Calculated properties

Formula	Symmetry	Case	lab value	Theory	Remark	Result
NiPdPt₃Fe₅	No. 99	-	-	DFT-HSE06	-	N(E) within ~0.2 eV of E_F 0.442 states/eV per atom; near-E_F spin polarization -53.82 %; highest spin magnetic moment among all atomic sites 3.415 μB
AgCo₄Hf	No. 216	-	-	HSE12s	-	N(E) within ~0.4 eV of E_F 0.300 states/eV per atom; near-E_F spin polarization 13.03 %; highest spin magnetic moment among all atomic sites 2.106 μB
Ti₂Si₂MoC₅	No. 156	Hf at the Ti position (site 1 of 2), substituted fraction x = 1/8	-	rMS-RPBEl	doubtful: it includes the strain energy of another functional's geometry	substitution energy 0.07 eV
SnAg₃La₄(1 0 0) surface	No. 139	13.5 Å thick film	-	DFT-r2SCAN	-	N(E) within ~0.2 eV of E_F 1.014 states/eV per atom
Nb₂PtS₆	-	neutral Nb-site vacancy in a sheet, 27-atom supercell, elemental reference states	-	DFT-r2SCAN	-	ΔE_f 6.76 eV
FeCo2Ni5	Cmmm	-	-	optB88-vdW	doubtful: it includes the strain energy of another functional's geometry	formation enthalpy -0.01 eV/atom
Zn₂₀Fe₂Zr	No. 227	-	-	DFT-PBEsol	-	N(E) within ~0.4 eV of E_F 0.306 states/eV per atom; isotropic shear modulus μ (Hill approximation) 68.18 GPa; Young's modulus E in the Hill approximation 171.3 GPa; elastic constant C11 200.8 GPa; elastic constant C12 75.31 GPa; elastic constant C44 72.07 GPa
RuSrSi₂(0 1 0) surface	No. 11	8.1 Å thick film	-	DFT-r2SCAN	-	electron work function 3.32 eV
Zr5Ge3N	P63/mcm	-	-	PET-MAD-S 1.6 (machine-learned potential)	-	isotropic shear modulus μ (Hill approximation) 71.35 GPa; Young's modulus E in the Hill approximation 178.4 GPa; elastic constant C11 241.1 GPa; elastic constant C12 74.73 GPa; elastic constant C13 73.63 GPa; elastic constant C33 163.4 GPa
MgIrCuAl	F-43m	Pd substituting for Ir, 1 in 8	-	r2SCAN-L	doubtful: it includes the strain energy of another functional's geometry	substitution energy 0.04 eV
Sr3Ag8In3	C2/m	neutral Ag vacancy (6-fold site), 28-atom cell	-	DFT-r2SCAN	-	average outward displacement of the defect's nearest neighbors 0.012 Å; maximum displacement of a host atom from its unrelaxed position 0.188 Å
GeO₂(0 0 1) surface	No. 12	10.5 Å thick film	bulk GeO2 (rutile, P42/mnm): band gap = 4.68 eV (10 K, optical absorption)	r2SCAN+rVV10	-	calculated E_gap 3.38 eV
SnGa₂Ag₉	No. 123	-	-	TM	doubtful	N(E) within ~0.4 eV of E_F 0.336 states/eV per atom
Zn₂MgTe₃	No. 119	-	-	DFT (LDA)	-	calculated lowest direct band-gap energy E_dir 1.248 eV
Au₂ScMgSi₂(112̄0) surface	No. 187	4.2 Å thick film	-	HSEsol+SOC	doubtful: it includes the strain energy of another functional's geometry	surface energy γ 1.54 J m-2
SnCsFBr₂(0 1 0) surface	No. 11	6.6 Å thick film	-	r2SCAN+D3(BJ)+SOC	doubtful: it includes the strain energy of another functional's geometry	surface energy γ 0.26 J m-2
Ba4As	Pm-3m	Ge substituting for As, 12.5% Ge	-	DFT-PBEsol	-	N(E) within ~0.4 eV of E_F 1.326 states/eV per atom
TaNb2MoC2	P3m1	Sn substituting for Ta, 1 in 4	-	DFT (LDA)	-	N(E) within ~0.4 eV of E_F 0.393 states/eV per atom
Mg3Y	Pm-3m	neutral Mg vacancy, 32-atom cell	-	DFT-r2SCAN	-	average outward displacement of the defect's nearest neighbors 0.000 Å; maximum displacement of a host atom from its unrelaxed position 0.150 Å
In₃PSb₂(112̄0) surface	No. 164	8.0 Å thick film	-	MS-B86bl	-	N(E) within ~0.2 eV of E_F 0.505 states/eV per atom
Al₅Fe	No. 140	In at the Al position (2-fold site), substituted fraction x = 1/40	-	DFT (LDA)	doubtful: it includes the strain energy of another functional's geometry	substitution energy 0.87 eV
CuCo₂Zr₂	No. 127	-	-	vdW-DF2	-	N(E) within ~0.2 eV of E_F 0.993 states/eV per atom
PdPtMn₂	No. 47	-	-	MS1	not the ground state	calculated E_gap 0.00 eV
CaAs₂(0 1 0) surface	No. 62	3.8 Å thick film	-	DFT-r2SCAN	-	surface energy γ 0.58 J m-2
PdZr₂Si₂	No. 127	neutral Pd-on-Zr antisite defect, 40 atoms/cell	-	DFT-HSE06	doubtful: the average over energy may be far from the value at the Fermi level itself, and can even change the other way	N(E) within ~0.4 eV of E_F 0.309 states/eV per atom
AlSc₆N₇	No. 12	-	-	DFT-HSE06	-	min. internuclear distance 2.136 Å
CdCu₂Yb₅	No. 140	neutral Yb-site vacancy (14-fold site), 32 atoms/cell	-	DFT-PBEsol	doubtful: the average over energy may be far from the value at the Fermi level itself, and can even change the other way	N(E) within ~0.4 eV of E_F 6.469 states/eV per atom
Y4C2Te	P21/m	Se substituting for Te, 1 in 4	-	DFT-HSE06	-	N(E) within ~0.4 eV of E_F 0.400 states/eV per atom
Cu₂RbI₃(1 0 0) surface	No. 62	13.9 Å thick film	-	DFT-PBEsol	-	surface energy γ 0.08 J m-2
Zr₆N₂O	No. 58	neutral interstitial B, 36-atom supercell, elemental reference states	-	DFT-r2SCAN	-	ΔE_f -0.66 eV
CdNaK₂F₆	No. 87	Hg at the Cd position, substituted fraction x = 1/4	-	DFT (LDA)	doubtful: it includes the strain energy of another functional's geometry	substitution energy 1.36 eV
Al₄CuNi₂Co	No. 166	neutral Cu-site vacancy, 32-atom supercell, elemental reference states	-	r2SCAN-L	doubtful: it includes the strain energy of another functional's geometry	ΔE_f 0.05 eV